Computed values

Within PBEsol, TaNbBi2 (space group Cm) (remark: without LO-TO splitting) is found to have a highest optical phonon frequency at Γ of 216 1/cm. zinc silicon nitride (space group P3m1) (+3% equibiaxial strain in (11-20)) was studied in PET-MAD-S 1.6 (machine-learned potential) (remark: without LO-TO splitting), where its highest optical phonon frequency at Γ equals 979 1/cm. nickel monosilicide (space group Pmmn) (+1.2% equibiaxial strain in (010)) was studied in SevenNet-0 (machine-learned potential) (remark: doubtful: it relaxed to a cell whose proportions differ from the given one's by over 8%; without LO-TO splitting), where its highest optical phonon frequency at Γ equals 408 1/cm. Experiment gives NiSi (Pnma) a highest zone-centre phonon of 398 cm⁻¹ (film, Raman scattering at room temperature). Within PBE+D3(BJ), WZ gallium monoarsenide (remark: without LO-TO splitting) is found to have a highest optical phonon frequency at Γ of 269 1/cm. In experiments on GaAs (P63mc), the highest zone-centre phonon is 267 cm⁻¹ (nanostructure, Raman scattering at room temperature).